DFT results

1. trigonal HfZr$_2$N$_3$ in P$\bar{3}$m1, no. 164: LDA (VWN) calculated bandgap 0.00 eV
2. tetragonal NaCrN$_2$ in I$\bar{4}$2d, no. 122, +1.6% biaxial strain in the (001) plane, other dimensions held: PBE calculated bandgap 0.00 eV
3. rock salt lithium chloride in Fm$\bar{3}$m, no. 225: HSE06 calculated bandgap 7.64 eV [observed: optical gap = 8.6 eV (lowest absorption peak)]
4. trigonal K$_2$BiAsSnS$_6$ in P3, no. 143: AM05 calculated bandgap 1.12 eV